Calculated properties

We ran rVV10 on Bi3 Ge1 Sb1 Te7 (space group P3m1) (remark: without LO-TO splitting) and found that its highest-frequency Γ mode without LO–TO splitting is 151 cm-1.
When an atomically thin sheet of CuSnO2 (copper tin oxide) is calculated with PET-OMAD-S (machine-learned potential) (remark: without LO-TO splitting), the highest-frequency Γ mode without LO–TO splitting is 561 cm-1.
We ran SevenNet-l3i5 (machine-learned potential) on Sc2GaN3 (scandium gallium nitride) (space group P-3m1) (at the lattice parameters of Sc2AlN3) (remark: without LO-TO splitting) and found that its highest-frequency Γ mode without LO–TO splitting is 690 cm-1.
When CaMgS2 (calcium magnesium sulfide) (space group R-3m) (at the lattice parameters of SrMgS2) is calculated with PBE (remark: doubtful; without LO-TO splitting), the highest-frequency Γ mode without LO–TO splitting is 365 cm-1.
We ran PET-OMat-S (machine-learned potential) on PdCoSi4 (palladium cobalt silicide) (space group P4/mmm) (remark: without LO-TO splitting) and found that its highest-frequency Γ mode without LO–TO splitting is 365 cm-1.
We ran revPBE+D4 on MgS2 (magnesium sulfide) (space group R-3m) (initial structure: C2/m) (remark: without LO-TO splitting) and found that its highest-frequency Γ mode without LO–TO splitting is 523 cm-1.
When magnesium metasilicate (MgSiO3) (space group C2/m) is calculated with rigid-ion Morse (force field) (remark: without LO-TO splitting), the highest-frequency Γ mode without LO–TO splitting is 983 cm-1. Experimentally, MgSiO3 (R-3) has a highest zone-centre phonon of 802 cm⁻¹ (powder, 293 K, Raman spectroscopy).
When Sb2Os2O7 (space group Fd-3m) is calculated with SevenNet-0 (machine-learned potential) (remark: without LO-TO splitting), the highest-frequency Γ mode without LO–TO splitting is 638 cm-1.
We ran PET-OMAD-S (machine-learned potential) on TiVC2 (titanium vanadium carbide) (space group P4/mmm) (remark: without LO-TO splitting) and found that its highest-frequency Γ mode without LO–TO splitting is 679 cm-1.
When intermetallic CuAl (space group Pm-3m) is calculated with PBEsol (remark: without LO-TO splitting), the highest-frequency Γ mode without LO–TO splitting is 254 cm-1.
When TiWPtCu (space group P4mm) is calculated with EAM (force field) (remark: doubtful: it relaxed to a cell whose proportions differ from the given one's by over 8%; without LO-TO splitting), the highest-frequency Γ mode without LO–TO splitting is 253 cm-1.
We ran SevenNet-0 (machine-learned potential) on praseodymium nitride (PrN) (space group Fm-3m) ((001) plane strained biaxially by +1%, remaining dimensions unchanged) (remark: without LO-TO splitting) and found that its highest-frequency Γ mode without LO–TO splitting is 173 cm-1.
We ran PET-OMat-S (machine-learned potential) on CaCd2S3 (calcium cadmium sulfide) (space group Cmmm) (remark: without LO-TO splitting) and found that its highest-frequency Γ mode without LO–TO splitting is 311 cm-1.
When MgZn5O6 (magnesium zinc oxide) (space group Cm) is calculated with rigid-ion Morse (force field) (remark: without LO-TO splitting), the highest-frequency Γ mode without LO–TO splitting is 678 cm-1.
We ran LDA on aluminum antimonide (AlSb) (space group F-43m) (1.5 GPa) (remark: without LO-TO splitting) and found that its highest-frequency Γ mode without LO–TO splitting is 331 cm-1. Measurements on AlSb (F-43m) at ambient pressure find a highest zone-centre phonon of 319 cm⁻¹ (infrared reststrahlen reflectivity).
When InGaTe2 (space group P-6m2) is calculated with MACE-MPA-0+D3(BJ) (machine-learned potential) (remark: without LO-TO splitting), the highest-frequency Γ mode without LO–TO splitting is 240 cm-1.
We ran LDA on 1T-SnSe2 (space group P-3m1) (at 2 GPa) (remark: without LO-TO splitting) and found that its highest-frequency Γ mode without LO–TO splitting is 244 cm-1.
When WMoSi (tungsten molybdenum silicide) (space group P3m1) is calculated with PET-OMat-S (machine-learned potential) (remark: without LO-TO splitting), the highest-frequency Γ mode without LO–TO splitting is 370 cm-1.
When Na6ZnGa2 (space group R-3m) is calculated with PBE (remark: without LO-TO splitting), the highest-frequency Γ mode without LO–TO splitting is 229 cm-1.
We ran PET-OMat-S (machine-learned potential) on Heusler TaRu2Al (space group Fm-3m) (at 10 GPa) (remark: without LO-TO splitting) and found that its highest-frequency Γ mode without LO–TO splitting is 318 cm-1.
We ran SevenNet-l3i5 (machine-learned potential) on NiSi2 (space group Fm-3m) (+1% biaxial strain in the (111) plane) (remark: without LO-TO splitting) and found that its highest-frequency Γ mode without LO–TO splitting is 273 cm-1.
We ran PET-OMAD-S (machine-learned potential) on NbP2 (space group P6/mmm) (remark: without LO-TO splitting) and found that its highest-frequency Γ mode without LO–TO splitting is 306 cm-1.
When intermetallic Ca2ZnBi2 (space group Ibam) is calculated with PET-OMat-S (machine-learned potential) (remark: without LO-TO splitting), the highest-frequency Γ mode without LO–TO splitting is 182 cm-1.
We ran MACE-MPA-0 (machine-learned potential) on Al3In (space group Pm-3m) (+1.5% biaxial strain in the (111) plane, other dimensions held) (remark: without LO-TO splitting) and found that its highest-frequency Γ mode without LO–TO splitting is 207 cm-1.